Simulation summary

crystal & space group & system & functional & remark & result & measured \\
\hline
ThTeF2 & Pmmn & -2.4% strain along the [001] axis, no transverse cell relaxation & Hartree-Fock & - & lowest optical phonon at the zone centre (negative if imaginary) 66.58 cm⁻¹ & - \\
AgGaSe2O8 & C2/m & -3% biaxial strain in the (001) plane & PBEsol & - & lowest optical phonon at the zone centre (negative if imaginary) 34.88 cm⁻¹; mean electronic relative permittivity 3.752; long-wavelength refractive index (mean over directions) 1.937 & - \\
Al2GaInSb4 & P-4m2 & - & r2SCAN & - & elastic constant C13 36.70 GPa; elastic constant C33 78.23 GPa; elastic constant C44 37.55 GPa; Poisson's ratio (Hill average) 0.254; Vickers hardness (empirical estimate) 4.493 GPa; longitudinal speed of sound in a polycrystal 4.287 km/s & - \\
InCdRh2 & P4/mmm & - & SCAN+rVV10 & - & density of states within about 0.2 eV of the Fermi level 0.337 states/eV per atom; mean Fermi velocity 6.044 10⁵ m/s & - \\
Mo3S3Se2Te & Cm & - & rVV10 & doubtful & mean electron effective mass 0.69 electron masses & - \\
AlTiSc2C & P4/mmm & - & PBEsol+DMFT & - & largest lasting moment of a d shell in the paramagnet 0.168 μB; largest instantaneous moment of a d shell 1.585 μB; mass enhancement of the quasiparticles 1.122 & - \\
GaIr2Ti & P4/mmm & - & r2SCAN & - & resistivity times mean free path, ρλ (in the basal plane) 12.59 10⁻¹⁶ Ω m²; resistivity times mean free path, ρλ (along c) 8.414 10⁻¹⁶ Ω m² & - \\
stannite copper manganese tin sulfide & I-42m & - & PBEsol & - & density of states within about 0.2 eV of the Fermi level 0.163 states/eV per atom; spin polarisation near the Fermi level 26.44 %; largest spin moment on one atom 3.920 μB & ordered moment = 4.28 μB (single crystal, for Mn, 2 K, single-crystal neutron diffraction) \\
SrMgAg2AlIn & C2/m & - & WC & - & density of states within about 0.4 eV of the Fermi level 0.409 states/eV per atom & - \\
CaBa2F6 & Immm & - & optB88-vdW & - & mean electron effective mass 0.50 electron masses & - \\
MgRuIrGa & F-43m & - & HSE06 & - & lowest optical phonon at the zone centre (negative if imaginary) 130.7 cm⁻¹ & - \\
CdTi4C2P & P-6m2 & - & PBEsol & - & lowest optical phonon at the zone centre (negative if imaginary) 76.97 cm⁻¹; resistivity from phonons at 300 K (in the basal plane) 21.46 μΩ cm; resistivity from phonons at 300 K (along c) 96.20 μΩ cm; electron-phonon coupling constant λ 0.411; electrons' mean free path at 300 K 4.536 nm & - \\
TaCsOBr3Cl & P1 & - & r2SCAN & doubtful & hole mass (harmonic mean over directions) 1.747 m_e & - \\
B2NP & I-42d & - & GFN1-xTB (tight binding) & - & transverse speed of sound in a polycrystal 8.025 km/s; elastic Debye temperature 1280 K & - \\
MoWO6 & P4/n & - & HSE06 & doubtful: the cell and its end members may not have kept one structure & energy of mixing from WO3 and MoO3 in the P4/ncc structure 6.270 meV/atom & - \\
CoMoN2 & P63mc & - & r2SCAN & - & lowest optical phonon at the zone centre (negative if imaginary) 40.21 cm⁻¹ & - \\
scrutinyite-type tin dioxide & - & (001) in-plane biaxial strain of +2.4%, no out-of-plane cell relaxation & PBEsol & without LO-TO splitting & highest zone-center phonon frequency 659 cm⁻¹ & unstrained SnO2 (rutile, P42/mnm): highest zone-centre phonon = 777 cm⁻¹ (single crystal, B2g mode) \\
PtMnO4 & I41md & - & r2SCAN & not the ground state; without LO-TO splitting & highest zone-center phonon frequency 803 cm⁻¹ & - \\
In2SeS & P3m1 & - & MACE-MPA-0+D3(BJ) (machine-learned potential) & - & lowest optical phonon at the zone centre (negative if imaginary) 18.90 cm⁻¹ & - \\
SnZn3Mg3O8 & C2/m & - & HSE06 & - & volume 11 Å³ per atom & - \\
W2VC2N & Amm2 & - & PET-OMAD-S (machine-learned potential) & - & shear modulus (Hill average) 237.8 GPa; Young's modulus (Hill average) 579.6 GPa; Poisson's ratio (Hill average) 0.218; longitudinal speed of sound in a polycrystal 7.124 km/s; transverse speed of sound in a polycrystal 4.276 km/s; elastic Debye temperature 660.0 K & - \\
Bi2PbCd & I-42d & - & SCAN & - & density of states within about 0.4 eV of the Fermi level 0.279 states/eV per atom & - \\
CaSrBa2Sb2 & P-4m2 & - & PBEsol & - & volume 37 Å³ per atom & - \\
MgPt3Se8 & R-3m & - & LDA & - & density of states within about 0.4 eV of the Fermi level 0.459 states/eV per atom & - \\